DFT results

vdW-DF3-opt2 predicts that LiCaAlF6 (LiCAF) has an isotropic shear modulus of 38.5 GPa, an isotropic Young's modulus of 97.9 GPa, a ν_iso of 0.273, an elastic constant C11 of 121 GPa, an elastic constant C12 of 43.6 GPa and an elastic constant C13 of 52.7 GPa. In experiments on LiCaAlF6 (P-31c), the Young's modulus is 96 GPa.

PBE+D3 predicts that spinel ZnGa2O4 has an isotropic shear modulus of 78.9 GPa, an isotropic Young's modulus of 206 GPa, a ν_iso of 0.306, an elastic constant C11 of 243 GPa, an elastic constant C12 of 144 GPa and an elastic constant C13 of 144 GPa. In experiments on it, the Young's modulus is 227 GPa (polycrystal).